Simulation summary

(H3O)6Sn2SbCl18·24H2O (P-1, #2) was studied in r2SCAN+rVV10 (remark: the magnetic order is undecided), where its maximum magnetic moment on an individual atom equals 0.19 μB and its μ0M equals 0.01 T.
As measured, La2CuO4 (Cmce) has an ordered moment of 0.6 μB (for Cu, neutron diffraction). Within r2SCAN+U+rVV10, T′-La2CuO4 is found to have a maximum magnetic moment on an individual atom of 0.56 μB, a μ0M of 0.00 T and a min(E_non-FM) − EFM of -153 meV per magnetic atom.
Ti2V9Se16 (P-1, #2) was studied in PBEsol, where its maximum magnetic moment on an individual atom equals 1.50 μB, its μ0M equals 0.00 T, its magnitude of the spin polarization at the Fermi level equals 0.00 % and its min(E_non-FM) − EFM equals -29 meV per magnetic atom.
Sr5In (P21/c, #14) was studied in r2SCAN, where its maximum magnetic moment on an individual atom equals 0.22 μB, its μ0M equals 0.03 T and its magnitude of the spin polarization at the Fermi level equals 48 %.